Computed values

| Formula | Space group | System | Theory | Remark | Calculated band gap [eV] | measured |
|---|---|---|---|---|---|---|
| stishovite (silicon(IV) oxide) | P4$_2$/mnm, #136 | (100) slab, 8.4 Å film | HSE06@PBE | - | 6.7 | bulk SiO2 (P42/mnm): optical gap 8.75 eV (single crystal, 290 K, optical absorption threshold) |
| SnGe3S7Se | P3m1 | - | PBEsol+D3 | doubtful: the gap is so narrow that the bands may be crossed or inverted | 0.0 | - |
| In$_2$Al$_3$As$_5$ | C2, #5 | - | HSE06@PBE | - | 1.7 | - |
| Sr$_2$HfZrO$_6$ | I4/m, #87 | - | PBE | - | 3.9 | - |